First-principles data

With r2SCAN+rVV10, we obtain for Mg4Se5Zn [Cmc2_1] a compression modulus of 54 GPa. With r2SCAN, we obtain for OsV [Pm-3m] a compression modulus of 295 GPa. Experimentally, Ba2MgSi2O7 (C2/c) has a bulk modulus of 85 GPa (high-pressure synchrotron X-ray diffraction). With r2SCAN, we obtain for melilite-type barium magnesium disilicate a compression modulus of 90 GPa. With r2SCAN+rVV10, we obtain for chalcopyrite As2BeSn a compression modulus of 70 GPa.